Relaxed structures from a DFT study of Ag on Bi's site in SrBi2Ta2O9 (Cmc21)

They can include metastable forms and reference structures, such as a clean host or a free molecule. Learned potentials proposed many of the starting structures, and made any amorphous part.

A periodic cell (AgBi15O72Sr8Ta16, charge -2), relaxed in r2SCAN with forces of up to 0.14 eV/Å left:
112
Lattice="0 0 -11.1166 0 11.1055 -5.5583 12.5713 -2.7764 0" pbc="T T T"
O 10.474 8.406 -15.53
O 1.687 8.373 -15.399
O 6.279 8.381 -15.141
O 12.551 3.92 -14.087
O 8.627 4.567 -14.103
O 3.942 7.276 -14.12
Ta 10.468 4.182 -14.012
Ta 2.103 6.953 -14.015
Sr 0.01 9.745 -13.983
Bi 5.078 9.61 -13.612
Bi 5.029 3.981 -13.514
Bi 7.536 6.773 -13.55
O 10.493 8.232 -12.752
O 10.443 2.685 -12.747
O 2.046 5.487 -12.727
O 1.693 2.731 -12.61
O 10.884 5.487 -12.611
O 1.703 8.277 -12.619
O 6.38 2.789 -12.381
O 6.308 8.276 -12.37
O 6.249 5.519 -12.338
O 3.96 3.887 -11.387
O 8.629 6.598 -11.355
O 8.606 1.007 -11.294
O 12.545 1.615 -11.273
O 3.946 9.355 -11.295
O 0.003 9.951 -11.292
Sr 0.006 1.392 -11.19
Ta 10.46 1.38 -11.224
Ta 2.133 4.152 -11.232
Sr 0.012 6.92 -11.207
Ta 10.471 6.924 -11.231
Ta 2.11 9.706 -11.23
Bi 7.506 -1.182 -10.758
Ag 4.996 1.505 -10.838
Bi 7.482 4.266 -10.775
Bi 5.056 7.135 -10.806
O 10.423 2.866 -9.964
O 10.485 8.406 -9.967
O 2.143 0.056 -9.925
O 2.095 5.617 -9.946
O 10.856 0.056 -9.831
O 1.755 2.822 -9.83
O 10.88 5.602 -9.84
O 1.689 8.367 -9.841
O 6.258 5.657 -9.593
O 6.298 8.433 -9.576
O 6.241 -0.011 -9.48
O 6.445 2.907 -9.413
O 8.631 -1.066 -8.537
O 0.001 1.159 -8.533
O 12.561 3.903 -8.524
O 8.651 4.612 -8.499
O 3.943 7.307 -8.545
Ta 10.471 -1.38 -8.449
Ta 2.154 1.409 -8.441
Sr 0.006 4.16 -8.427
Ta 10.475 4.182 -8.443
Ta 2.107 6.955 -8.448
Sr 0.008 9.735 -8.432
O 3.96 1.773 -8.308
Bi 7.463 1.25 -8.088
Bi 5.058 3.923 -8.07
Bi 7.541 6.739 -8.003
Bi 5.044 9.55 -7.988
O 2.08 -0.079 -7.163
O 10.437 2.684 -7.188
O 2.097 5.478 -7.167
O 10.467 8.233 -7.199
O 1.657 2.731 -7.051
O 1.684 8.277 -7.064
O 10.863 -0.063 -7.048
O 10.917 5.494 -7.05
O 6.236 -0.054 -6.765
O 6.278 5.434 -6.802
O 6.281 8.208 -6.792
O 6.303 2.681 -6.748
O 8.637 6.555 -5.797
O 3.938 9.278 -5.774
O 8.619 0.995 -5.707
Sr 0.001 1.369 -5.654
Ta 10.453 1.374 -5.67
O 12.553 1.638 -5.732
O 3.934 3.777 -5.744
Ta 2.101 4.141 -5.675
Ta 10.475 6.93 -5.679
Ta 2.112 9.714 -5.667
O 0.015 9.978 -5.736
Sr 0.008 6.923 -5.643
Bi 7.535 -1.172 -5.211
Bi 5.026 1.556 -5.241
Bi 7.524 4.309 -5.225
Bi 5.028 7.079 -5.232
O 2.102 0.066 -4.376
O 10.442 2.862 -4.404
O 2.085 5.615 -4.388
O 10.889 0.049 -4.274
O 1.679 2.817 -4.278
O 10.879 5.611 -4.281
O 6.247 0.093 -4
O 6.304 2.842 -4.023
O 6.283 5.629 -4.024
O 8.627 -1.045 -3.028
O 3.943 1.785 -2.991
Ta 10.466 -1.374 -2.897
O 0.005 1.146 -2.939
Ta 2.109 1.406 -2.886
Sr 12.569 1.4 -2.865
Bi 7.495 1.255 -2.4
O 2.127 -0.078 -1.61
O 10.851 -0.064 -1.491
O 6.277 -0.123 -1.251

A periodic cell (AgBi15O72Sr8Ta16), relaxed in r2SCAN with forces of up to 0.23 eV/Å left:
112
Lattice="0 0 -11.1166 0 11.1055 -5.5583 12.5713 -2.7764 0" pbc="T T T"
O 10.43 8.43 -15.548
O 1.679 8.384 -15.408
O 6.296 8.397 -15.103
O 12.546 3.937 -14.116
O 8.606 4.56 -14.092
O 3.928 7.333 -14.103
Ta 10.455 4.192 -14.006
Ta 2.07 6.961 -14.015
Sr -0.001 9.744 -13.988
Bi 7.524 6.753 -13.561
Bi 4.974 3.985 -13.479
Bi 4.984 9.525 -13.512
O 10.466 2.689 -12.757
O 10.447 8.227 -12.759
O 2.025 5.496 -12.742
O 1.715 2.736 -12.614
O 10.863 5.494 -12.608
O 1.668 8.281 -12.625
O 6.369 2.722 -12.415
O 6.265 5.477 -12.335
O 6.266 8.213 -12.333
O 8.631 0.967 -11.353
O 3.966 3.979 -11.416
O 3.924 9.344 -11.37
O 12.564 1.613 -11.262
O 8.611 6.559 -11.298
O 12.547 7.185 -11.283
Sr 0.019 1.409 -11.183
Ta 10.46 1.382 -11.229
Sr 12.567 4.144 -11.208
Ta 2.133 4.167 -11.224
Ta 10.471 6.937 -11.224
Ta 2.075 9.713 -11.232
Ag 6.016 1.434 -10.937
Bi 7.596 4.424 -10.753
Bi 5.016 7.076 -10.775
Bi 7.61 -1.331 -10.701
O 10.416 2.875 -9.975
O 10.447 8.429 -9.976
O 2.117 0.067 -9.924
O 2.106 5.644 -9.946
O 10.846 0.066 -9.83
O 1.787 2.83 -9.823
O 10.866 5.609 -9.837
O 1.677 8.379 -9.845
O 6.294 0.034 -9.555
O 6.261 5.641 -9.572
O 6.252 8.408 -9.559
O 6.402 2.825 -9.545
O 8.608 -1.058 -8.58
O 8.614 4.591 -8.552
O 12.535 -1.613 -8.538
O 12.547 3.914 -8.515
O 3.926 7.386 -8.502
Ta 10.493 -1.377 -8.446
Ta 2.164 1.415 -8.434
Sr 12.569 1.388 -8.439
Ta 10.463 4.182 -8.448
Ta 2.076 6.969 -8.438
Sr 12.561 6.961 -8.422
O 3.96 1.762 -8.226
Bi 5.009 3.848 -8.021
Bi 7.514 6.742 -7.953
Bi 7.581 1.179 -7.902
Bi 4.958 9.485 -7.948
O 2.038 -0.08 -7.172
O 10.408 2.681 -7.201
O 2.103 5.478 -7.182
O 10.438 8.237 -7.212
O 10.832 -0.06 -7.051
O 1.625 2.735 -7.061
O 10.861 5.493 -7.051
O 1.653 8.287 -7.062
O 6.276 -0.132 -6.778
O 6.338 2.678 -6.767
O 6.232 5.448 -6.776
O 6.285 8.255 -6.762
O 3.927 3.745 -5.806
O 8.603 6.594 -5.778
O 3.918 9.283 -5.805
Sr 12.564 -1.395 -5.651
O 8.607 0.993 -5.743
Ta 10.467 1.388 -5.662
O 12.54 1.655 -5.745
Ta 2.084 4.145 -5.683
Ta 10.46 6.94 -5.676
O 12.558 7.21 -5.741
Ta 2.09 9.73 -5.662
Sr 12.558 4.169 -5.642
Bi 7.508 -1.276 -5.194
Bi 5.01 1.567 -5.205
Bi 7.51 4.335 -5.211
Bi 5.012 7.089 -5.198
O 2.107 0.072 -4.39
O 10.415 2.872 -4.411
O 2.111 5.622 -4.401
O 10.871 0.069 -4.273
O 1.67 2.83 -4.287
O 10.846 5.624 -4.28
O 6.27 0.07 -4.003
O 6.316 2.842 -4.016
O 6.261 5.647 -4
O 12.564 -1.625 -2.962
O 8.615 -0.984 -2.992
O 3.937 1.798 -3.041
Ta 10.477 -1.366 -2.888
Ta 2.098 1.413 -2.887
Sr 0.001 4.188 -2.853
Bi 7.589 1.182 -2.577
O 2.11 -0.073 -1.623
O 10.881 -0.062 -1.496
O 6.283 -0.029 -1.206

A periodic cell (AgBi15O72Sr8Ta16, charge +2), relaxed in r2SCAN with forces of up to 0.23 eV/Å left:
112
Lattice="0 0 -11.1166 0 11.1055 -5.5583 12.5713 -2.7764 0" pbc="T T T"
O 10.472 8.438 -15.515
O 1.705 8.388 -15.415
O 6.341 8.349 -15.07
O 12.529 3.96 -14.137
O 8.613 4.519 -14.131
O 3.948 7.274 -14.084
Ta 10.489 4.176 -14.004
Sr 12.555 6.931 -14.018
Ta 2.09 6.978 -14.013
Bi 7.535 6.813 -13.612
Bi 4.99 3.998 -13.463
Bi 5.02 9.538 -13.515
O 10.469 2.678 -12.755
O 10.449 8.235 -12.759
O 1.957 5.528 -12.738
O 1.765 2.745 -12.623
O 10.856 5.487 -12.614
O 1.681 8.315 -12.639
O 6.331 5.484 -12.355
O 6.188 2.609 -12.336
O 6.307 8.218 -12.321
O 3.969 4.134 -11.481
O 8.619 0.987 -11.291
O 12.562 7.214 -11.334
O 3.961 9.309 -11.298
Sr 0.016 1.419 -11.24
Ta 10.451 1.38 -11.215
Ta 2.135 4.187 -11.237
O 0 4.354 -11.249
O 8.651 6.461 -11.224
Sr 0.02 6.901 -11.218
Ta 10.552 6.947 -11.224
Ta 2.132 9.704 -11.229
Ag 5.581 1.211 -10.913
Bi 7.581 -1.325 -10.769
Bi 7.685 4.567 -10.799
Bi 5.046 7.048 -10.787
O 2.111 0.069 -9.963
O 10.463 2.886 -9.983
O 10.453 8.425 -9.976
O 2.097 5.653 -9.942
O 1.688 8.388 -9.852
O 10.863 0.041 -9.82
O 1.854 2.829 -9.829
O 10.942 5.619 -9.846
O 6.225 -0.109 -9.54
O 4.756 2.347 -9.489
O 6.266 5.557 -9.54
O 6.289 8.365 -9.543
O 8.65 4.619 -8.596
O 8.593 -1.007 -8.48
O 0.069 1.15 -8.518
Ta 2.011 1.376 -8.471
O 4.113 1.553 -8.471
Sr 0.027 4.187 -8.47
Ta 10.498 4.198 -8.457
O 0.006 6.702 -8.496
O 3.954 7.37 -8.5
Ta 10.424 -1.357 -8.444
Ta 2.085 6.975 -8.448
Sr 0.014 9.761 -8.416
Bi 4.967 9.449 -7.974
Bi 7.57 1.15 -7.853
Bi 7.589 6.787 -7.932
Bi 4.967 4.17 -7.772
O 2.208 -0.06 -7.182
O 10.444 2.689 -7.224
O 2.141 5.488 -7.184
O 10.459 8.261 -7.207
O 10.915 -0.069 -7.072
O 1.775 2.734 -7.074
O 10.868 5.51 -7.058
O 1.678 8.299 -7.071
O 6.316 2.753 -6.864
O 6.263 -0.115 -6.737
O 6.255 5.555 -6.725
O 6.329 8.296 -6.736
O 8.628 1.002 -5.887
O 3.98 3.878 -5.755
O 0.001 4.419 -5.782
O 8.617 6.625 -5.801
O 3.949 9.302 -5.802
Ta 10.504 1.393 -5.695
Ta 2.082 4.177 -5.664
Sr 12.565 4.187 -5.654
Ta 10.488 6.953 -5.676
O 12.563 7.205 -5.743
Ta 2.115 9.718 -5.683
Sr 0.018 1.404 -5.629
Bi 5.057 1.562 -5.16
Bi 5.03 7.092 -5.162
Bi 7.522 -1.282 -5.144
Bi 7.612 4.332 -5.121
O 2.093 0.079 -4.407
O 10.426 2.854 -4.434
O 2.085 5.638 -4.396
O 10.856 0.073 -4.299
O 1.696 2.844 -4.3
O 10.826 5.623 -4.292
O 6.284 0.082 -3.967
O 6.397 2.82 -4.02
O 6.31 5.654 -3.993
O 3.955 1.787 -3.086
O 8.61 -0.986 -2.985
O 0.006 1.189 -2.959
Ta 10.469 -1.35 -2.89
Ta 2.116 1.415 -2.897
Sr 0.006 4.185 -2.841
Bi 7.549 1.25 -2.468
O 2.125 -0.07 -1.637
O 10.859 -0.048 -1.5
O 6.307 -0.071 -1.173

A periodic cell (AgBi15O72Sr8Ta16, charge +4), relaxed in r2SCAN with forces of up to 0.31 eV/Å left:
112
Lattice="0 0 -11.1166 0 11.1055 -5.5583 12.5713 -2.7764 0" pbc="T T T"
O 10.507 8.37 -15.494
O 1.711 8.331 -15.407
O 6.276 8.449 -15.029
O 8.63 4.546 -14.128
O 3.948 7.347 -14.091
Ta 10.471 4.164 -14
O 0.032 6.679 -14.013
Ta 2.094 6.927 -13.971
Sr 0.011 9.707 -14.026
Bi 7.466 6.898 -13.601
Bi 4.923 3.964 -13.459
Bi 4.968 9.583 -13.482
O 10.465 2.656 -12.756
O 2.279 5.396 -12.738
O 10.41 8.237 -12.745
O 10.852 5.487 -12.618
O 1.716 8.255 -12.6
O 6.586 2.865 -12.424
O 6.316 5.512 -12.258
O 6.262 8.26 -12.284
O 8.682 0.872 -11.401
O 3.942 3.288 -11.397
Ta 10.499 1.331 -11.252
O 0.081 4.381 -11.319
O 0.003 9.986 -11.331
Sr 12.562 -1.454 -11.212
Ta 2.116 4.06 -11.23
O 8.625 6.596 -11.227
Sr 0.012 6.882 -11.237
Ta 10.607 6.955 -11.24
O 3.975 9.306 -11.246
Ta 2.123 9.701 -11.226
O 6.788 2.919 -11.039
Bi 7.444 -1.111 -10.731
Bi 4.912 7.213 -10.684
Ag 4.929 1.381 -10.596
Bi 7.604 4.882 -10.638
O 2.028 0.021 -9.968
O 10.522 2.791 -9.987
O 2.228 5.563 -9.965
O 10.467 8.394 -9.96
O 10.913 -0.003 -9.861
O 1.65 2.777 -9.853
O 10.896 5.578 -9.878
O 1.672 8.347 -9.867
O 6.108 0.144 -9.516
O 6.252 8.431 -9.494
O 6.166 5.682 -9.414
O 3.987 1.763 -8.825
O 8.601 4.453 -8.803
O 8.593 -0.972 -8.571
Ta 10.436 -1.371 -8.463
Ta 2.089 1.362 -8.483
O 12.553 3.886 -8.53
Sr 0.014 4.123 -8.452
Ta 10.537 4.128 -8.49
Ta 2.106 6.933 -8.467
O 3.933 7.42 -8.521
O 0.047 1.138 -8.435
Sr 12.564 6.921 -8.409
Bi 4.915 9.626 -7.897
Bi 7.583 1.215 -7.791
Bi 7.463 6.933 -7.795
Bi 4.912 4.136 -7.696
O 2.222 -0.13 -7.208
O 10.41 2.679 -7.214
O 2.166 5.446 -7.206
O 10.45 8.225 -7.179
O 10.842 -0.063 -7.076
O 1.876 2.688 -7.083
O 10.761 5.46 -7.09
O 1.679 8.228 -7.072
O 6.274 2.73 -6.81
O 6.279 -0.112 -6.728
O 6.184 5.577 -6.66
O 6.276 8.398 -6.71
O 8.596 1.052 -5.8
O 0.017 4.365 -5.819
O 12.548 7.109 -5.784
O 3.93 9.327 -5.77
Sr 0.014 1.413 -5.676
Ta 10.476 1.367 -5.675
O 3.985 3.873 -5.717
Ta 2.064 4.161 -5.653
O 8.575 6.605 -5.705
Ta 10.454 6.907 -5.661
Ta 2.063 9.661 -5.675
Sr 12.557 4.15 -5.642
Bi 7.483 -1.299 -5.161
Bi 5.011 1.561 -5.059
Bi 4.932 7.174 -5.089
Bi 7.52 4.383 -5.042
O 2.134 0.067 -4.418
O 10.515 2.833 -4.411
O 2.086 5.613 -4.391
O 10.837 0.038 -4.299
O 1.693 2.812 -4.314
O 10.879 5.564 -4.298
O 6.261 0.062 -3.942
O 6.275 2.878 -3.879
O 6.21 5.687 -3.891
O 0.004 1.106 -3.004
O 3.928 1.85 -3.009
Ta 10.483 -1.399 -2.883
O 8.608 -1.023 -2.9
Ta 2.062 1.377 -2.884
Sr -0.001 4.159 -2.873
Bi 7.639 1.085 -2.425
O 2.127 -0.123 -1.653
O 10.943 -0.081 -1.529
O 1.634 2.688 -1.534
O 6.076 0.176 -1.099

A periodic cell (AgBi15O72Sr8Ta16, charge -1, atomic moments summing to 0.9 μB), relaxed in r2SCAN with forces of up to 0.14 eV/Å left:
112
Lattice="0 0 -11.1166 0 11.1055 -5.5583 12.5713 -2.7764 0" pbc="T T T"
O 10.453 8.417 -15.538
O 1.677 8.38 -15.405
O 6.286 8.377 -15.117
O 12.544 3.929 -14.101
O 8.614 4.564 -14.102
O 3.93 7.299 -14.12
Ta 10.459 4.187 -14.009
Ta 2.082 6.957 -14.016
Sr 0.004 9.746 -13.986
Bi 7.528 6.763 -13.559
Bi 5.032 9.564 -13.565
Bi 4.999 3.995 -13.512
O 10.445 2.684 -12.754
O 10.461 8.228 -12.755
O 2.026 5.493 -12.736
O 1.701 2.734 -12.612
O 10.87 5.49 -12.61
O 1.684 8.281 -12.623
O 6.367 2.761 -12.43
O 6.255 5.502 -12.341
O 6.29 8.248 -12.349
O 3.964 3.957 -11.414
O 8.608 0.977 -11.323
O 12.547 1.613 -11.267
O 8.619 6.565 -11.319
O 12.555 7.182 -11.288
O 3.933 9.349 -11.324
Sr 0.014 1.402 -11.185
Ta 10.451 1.38 -11.227
Ta 2.137 4.161 -11.231
Sr 0.002 6.918 -11.208
Ta 10.471 6.931 -11.226
Ta 2.093 9.71 -11.231
Ag 5.731 1.455 -10.888
Bi 7.548 4.379 -10.756
Bi 5.026 7.115 -10.786
Bi 7.566 -1.276 -10.723
O 10.412 2.869 -9.97
O 10.457 8.417 -9.97
O 2.125 0.061 -9.922
O 2.094 5.629 -9.946
O 10.847 0.06 -9.831
O 1.776 2.824 -9.829
O 10.877 5.604 -9.84
O 1.678 8.372 -9.844
O 6.259 5.665 -9.581
O 6.272 8.428 -9.562
O 6.27 -0.028 -9.479
O 6.426 2.891 -9.458
O 8.619 -1.06 -8.563
O 12.55 -1.612 -8.531
O 12.549 3.906 -8.518
O 8.63 4.606 -8.546
O 3.933 7.34 -8.533
Ta 10.486 -1.38 -8.447
Ta 2.166 1.413 -8.438
Sr 0.002 4.162 -8.438
Ta 10.469 4.182 -8.448
Ta 2.091 6.962 -8.445
Sr -0.001 9.736 -8.427
O 3.965 1.767 -8.259
Bi 7.532 1.205 -7.962
Bi 5.032 3.892 -8.044
Bi 7.524 6.748 -7.973
Bi 5.005 9.529 -7.962
O 2.059 -0.079 -7.166
O 10.413 2.684 -7.197
O 2.099 5.478 -7.175
O 10.444 8.235 -7.205
O 10.844 -0.061 -7.05
O 1.641 2.733 -7.058
O 10.882 5.493 -7.052
O 1.671 8.283 -7.064
O 6.254 -0.099 -6.762
O 6.317 2.678 -6.756
O 6.258 5.437 -6.791
O 6.277 8.225 -6.773
O 3.926 3.76 -5.766
O 8.618 6.577 -5.783
O 3.929 9.287 -5.782
Sr 12.567 -1.4 -5.653
O 8.609 0.994 -5.74
Ta 10.46 1.382 -5.666
O 12.54 1.646 -5.745
Ta 2.088 4.143 -5.679
Ta 10.467 6.935 -5.677
O 12.569 7.207 -5.745
Ta 2.101 9.722 -5.664
Sr 12.566 4.158 -5.644
Bi 7.521 -1.23 -5.198
Bi 5.013 1.567 -5.224
Bi 7.52 4.318 -5.22
Bi 5.015 7.078 -5.213
O 2.099 0.069 -4.382
O 10.425 2.866 -4.409
O 2.09 5.619 -4.397
O 10.874 0.058 -4.276
O 1.666 2.825 -4.282
O 10.863 5.616 -4.281
O 6.258 0.085 -4.001
O 6.308 2.846 -4.03
O 6.274 5.638 -4.016
O 12.564 -1.629 -2.951
O 8.619 -1.004 -3.004
O 3.935 1.793 -3.023
Ta 10.47 -1.37 -2.891
Ta 2.101 1.411 -2.887
Sr 12.565 1.407 -2.857
Bi 7.544 1.212 -2.499
O 2.117 -0.072 -1.614
O 10.865 -0.064 -1.494
O 6.291 -0.104 -1.24

A periodic cell (AgBi15O72Sr8Ta16, charge +1, atomic moments summing to 0.9 μB), relaxed in r2SCAN with forces of up to 0.29 eV/Å left:
112
Lattice="0 0 -11.1166 0 11.1055 -5.5583 12.5713 -2.7764 0" pbc="T T T"
O 10.422 8.431 -15.548
O 1.678 8.389 -15.416
O 6.292 8.358 -15.1
O 12.538 3.948 -14.136
O 8.604 4.572 -14.104
O 3.922 7.335 -14.09
Ta 10.456 4.198 -14.011
Ta 2.059 6.974 -14.021
Sr 12.569 6.98 -13.994
Bi 5.074 3.916 -13.479
Bi 7.523 6.748 -13.545
Bi 4.968 9.501 -13.504
O 10.477 2.693 -12.76
O 10.465 8.234 -12.76
O 1.98 5.518 -12.741
O 1.682 2.747 -12.624
O 10.866 5.503 -12.614
O 1.66 8.299 -12.633
O 6.417 2.693 -12.392
O 6.26 5.443 -12.342
O 6.268 8.203 -12.32
O 3.95 3.99 -11.561
O 8.634 0.958 -11.378
O 3.922 9.338 -11.381
O 8.605 6.563 -11.319
O 12.553 7.196 -11.263
Sr 0.013 1.406 -11.179
Ta 10.455 1.382 -11.234
Ta 2.085 4.184 -11.243
Sr 12.561 4.16 -11.215
O 0.007 4.394 -11.246
Ta 10.467 6.941 -11.227
Ta 2.073 9.721 -11.233
Ag 6.032 1.41 -10.923
Bi 7.598 -1.373 -10.693
Bi 7.616 4.407 -10.703
Bi 5.003 7.081 -10.749
O 10.408 2.875 -9.983
O 2.144 5.641 -9.954
O 10.438 8.432 -9.974
O 2.125 0.07 -9.922
O 1.687 8.382 -9.85
O 10.84 0.07 -9.837
O 1.832 2.84 -9.839
O 10.855 5.611 -9.844
O 6.261 5.643 -9.571
O 6.289 0.006 -9.547
O 6.399 2.812 -9.536
O 6.244 8.414 -9.548
O 12.543 -1.596 -8.554
O 8.605 -1.058 -8.56
O 8.612 4.588 -8.553
O 12.549 3.915 -8.54
Ta 10.47 4.182 -8.451
O 3.93 7.388 -8.502
Ta 10.493 -1.371 -8.448
Ta 2.168 1.419 -8.433
Sr 12.566 1.387 -8.437
Ta 2.073 6.977 -8.437
Sr 12.557 6.958 -8.43
O 3.966 1.761 -8.199
Bi 5 3.837 -7.987
Bi 7.592 1.155 -7.89
Bi 7.51 6.749 -7.947
Bi 4.951 9.483 -7.934
O 2.034 -0.067 -7.165
O 10.417 2.684 -7.207
O 2.088 5.489 -7.182
O 10.448 8.241 -7.211
O 10.839 -0.053 -7.057
O 1.624 2.748 -7.072
O 10.863 5.495 -7.058
O 1.653 8.298 -7.072
O 6.256 -0.133 -6.763
O 6.233 5.453 -6.759
O 6.275 8.248 -6.752
O 6.341 2.669 -6.736
O 8.606 0.988 -5.757
O 3.926 3.752 -5.818
O 8.601 6.579 -5.77
O 3.914 9.269 -5.805
Sr 12.561 -1.387 -5.665
Ta 10.464 1.392 -5.665
O 12.538 1.659 -5.733
Ta 2.08 4.151 -5.687
Ta 10.463 6.942 -5.676
O 12.561 7.214 -5.743
Ta 2.087 9.74 -5.663
Sr 12.559 4.174 -5.648
Bi 7.495 -1.289 -5.2
Bi 5.016 1.539 -5.232
Bi 7.521 4.356 -5.211
Bi 4.983 7.084 -5.199
O 2.157 0.085 -4.383
O 10.399 2.876 -4.415
O 2.124 5.625 -4.399
O 10.859 0.067 -4.276
O 1.667 2.832 -4.298
O 10.847 5.629 -4.285
O 6.274 0.083 -4.001
O 6.304 2.854 -3.997
O 6.205 5.596 -3.967
O 8.613 -0.992 -2.966
O 0.003 1.148 -2.974
O 3.932 1.911 -3.003
Ta 10.481 -1.367 -2.89
Ta 2.076 1.427 -2.889
Sr 12.56 1.424 -2.878
Bi 7.637 1.121 -2.549
O 2.124 -0.055 -1.623
O 10.897 -0.054 -1.505
O 6.297 -0.052 -1.194

A periodic cell (AgBi15O72Sr8Ta16, charge +3, atomic moments summing to 0.9 μB), relaxed in r2SCAN with forces of up to 0.16 eV/Å left:
112
Lattice="0 0 -11.1166 0 11.1055 -5.5583 12.5713 -2.7764 0" pbc="T T T"
O 10.473 8.42 -15.486
O 1.71 8.384 -15.407
O 6.345 8.347 -15.062
O 12.541 3.957 -14.103
O 8.611 4.5 -14.133
O 3.957 7.286 -14.086
Ta 10.489 4.166 -13.996
Sr 12.538 6.899 -14.012
Ta 2.092 6.975 -14.004
Bi 7.526 6.799 -13.591
Bi 4.971 3.976 -13.458
Bi 5.011 9.507 -13.512
O 10.482 2.689 -12.729
O 2.027 5.512 -12.732
O 10.427 8.251 -12.739
O 1.736 2.735 -12.625
O 10.841 5.494 -12.619
O 1.693 8.312 -12.633
O 6.232 2.599 -12.404
O 6.314 5.475 -12.327
O 6.303 8.213 -12.306
O 3.964 3.981 -11.457
Sr 12.559 -1.37 -11.255
O 8.612 1.015 -11.303
O 12.564 7.218 -11.345
O 3.972 9.306 -11.289
Ta 10.432 1.375 -11.211
Ta 2.113 4.175 -11.224
O 0.031 4.361 -11.239
O 8.65 6.471 -11.212
Sr 0.017 6.906 -11.217
Ta 10.549 6.951 -11.22
Ta 2.141 9.707 -11.225
Ag 5.662 1.218 -11.022
Bi 7.56 -1.354 -10.786
Bi 7.685 4.577 -10.784
Bi 5.036 7.054 -10.761
O 2.123 0.074 -9.956
O 10.472 2.869 -9.958
O 10.451 8.411 -9.951
O 2.143 5.647 -9.941
O 1.702 8.392 -9.852
O 10.86 0.023 -9.822
O 1.83 2.816 -9.82
O 10.947 5.608 -9.848
O 6.185 -0.097 -9.611
O 4.846 2.392 -9.601
O 6.279 5.579 -9.517
O 6.29 8.371 -9.538
O 4.148 1.701 -8.706
O 8.652 4.627 -8.577
O 8.549 -1.022 -8.468
O 0.06 1.123 -8.481
Ta 1.93 1.357 -8.465
Sr 0.005 4.197 -8.463
Ta 10.497 4.202 -8.456
O 0.026 6.704 -8.502
O 3.966 7.361 -8.482
Ta 10.369 -1.359 -8.439
Ta 2.077 6.968 -8.444
Sr 0.018 9.757 -8.415
Bi 4.941 9.425 -7.973
Bi 7.598 6.801 -7.929
Bi 7.57 1.175 -7.842
Bi 4.938 4.268 -7.713
O 2.264 -0.059 -7.197
O 10.47 2.711 -7.201
O 2.15 5.481 -7.182
O 10.458 8.276 -7.179
O 10.9 -0.066 -7.082
O 1.812 2.719 -7.072
O 10.879 5.523 -7.062
O 1.685 8.296 -7.064
O 6.253 2.748 -6.924
O 6.246 -0.105 -6.765
O 6.262 5.582 -6.703
O 6.329 8.302 -6.726
O 8.618 1.039 -5.893
O 0.007 4.399 -5.79
O 8.622 6.621 -5.789
O 3.953 9.305 -5.803
Ta 10.502 1.393 -5.693
O 3.987 3.928 -5.717
Ta 2.074 4.178 -5.651
Ta 10.494 6.946 -5.668
O 12.569 7.202 -5.724
Ta 2.117 9.714 -5.674
Sr -0.001 1.407 -5.609
Sr 12.569 4.181 -5.649
Bi 7.504 -1.289 -5.158
Bi 5.034 1.564 -5.141
Bi 7.614 4.338 -5.101
Bi 5.014 7.09 -5.139
O 2.097 0.085 -4.413
O 10.45 2.835 -4.412
O 2.069 5.638 -4.388
O 10.842 0.064 -4.304
O 1.702 2.843 -4.295
O 10.83 5.601 -4.292
O 6.283 0.098 -3.993
O 6.377 2.832 -4.029
O 6.305 5.653 -3.979
O 3.953 1.802 -3.068
O 8.603 -0.998 -2.986
O -0.001 1.186 -2.966
Ta 10.462 -1.353 -2.886
Ta 2.103 1.411 -2.886
Sr 12.568 1.407 -2.841
Bi 7.599 1.243 -2.531
O 2.116 -0.077 -1.638
O 10.858 -0.034 -1.503
O 6.359 -0.089 -1.229
